Simulation summary

When RhAsSe3 in C2/m is calculated with DFT (LDA), the V/N is 22 Å^3/atom.
We ran DFT-PBEsol on FeCo2Ni intermetallic in Pmm2, no. 25 and found that its V/N is 11 Å^3/atom.
When PdSe2 (palladium diselenide) in Pa-3, no. 205 is calculated with PET-MAD-S 1.6 (machine-learned potential), the V/N is 20 Å^3/atom. In the lab, PdSe2 (Pbca) shows a volume of 21.20 Å³/atom (diffraction).
When L10 NiPt in P4/mmm is calculated with MACE-MPA-0 (machine-learned potential), the V/N is 13 Å^3/atom.
We ran DFT-PBE on ordered Al0.5In0.5N in Cm, no. 8 and found that its V/N is 13 Å^3/atom.
We ran EAM (force field) on TaW intermetallic in Cmme, no. 67 and found that its V/N is 17 Å^3/atom.
We ran DFT-PBEsol on CaB6 (calcium hexaboride) in Pm-3m, no. 221 and found that its V/N is 10 Å^3/atom. In experiments on it, the volume is 10.21 Å³/atom (diffraction).
We ran DFT-PBE on WGeSi in I4mm, no. 107 and found that its V/N is 15 Å^3/atom.
When lithium gold iodide (LiAuI4) in P21/c, no. 14 is calculated with PBE+D3(BJ), the V/N is 32 Å^3/atom. As measured, it has a volume of 33.09 Å³/atom (diffraction).
When InGaAl4B2P8 in Pm is calculated with GFN1-xTB (tight binding), the V/N is 20 Å^3/atom.
When platinum nickel germanide (PtNiGe) in I-4m2, no. 119 is calculated with MACE-MPA-0 (machine-learned potential) (remark: doubtful: it relaxed to a cell whose proportions differ from the given one's by over 8%), the V/N is 15 Å^3/atom.
When BiSbSeTe2 in R3m, no. 160 is calculated with PBE+D3(BJ), the V/N is 31 Å^3/atom.